Computed values

When CdHg2Se3 (cadmium mercury selenide) (Imm2) is calculated with DFT (PBE) (remark: doubtful: it includes the strain energy of another functional's geometry), the formation energy is -0.36 eV per atom.
We ran r2SCAN meta-GGA on Be2Ta (Fd-3m) (at 6 GPa) and found that its density of states N(E) averaged over approximately EF ± 0.2 eV is 0.528 states/eV per atom.
We ran DFT (PBEsol) on Na3BrI2 (P-3m1) (under biaxial strain of +2% in the (0001) plane) and found that its volume per atom is 31.2 Å3/atom.
We ran DFT (PBE) on Ga7AlP3As5 (Cm) and found that its shortest bond length from As to its first coordination sphere is 2.457 Å and its maximum first-shell As–neighbour separation r_max is 2.489 Å.
When Li2TaNbO6 (R-3) is calculated with MACE-MPA-0+D3(BJ) (machine-learned potential), the volume per atom is 10.8 Å3/atom.
We ran AM05 on La2ScTiO6 (Fm-3m) (on the lattice of La2ScAlO6) and found that its theoretical band gap is 0.00 eV.
When H2GeMoO6 (R-3) is calculated with SevenNet-l3i5 (machine-learned potential) (remark: without LO-TO splitting), the highest-frequency Γ mode without LO–TO splitting is 1280 cm-1.
When SnI2 (tin iodide) (R-3m) is calculated with PBE0, the theoretical band gap is 2.92 eV. In experiments on SnI2 (C2/m), the optical gap is 2.57 eV (the direct exciton band, at 13 K, by polarised reflectivity, on a single crystal).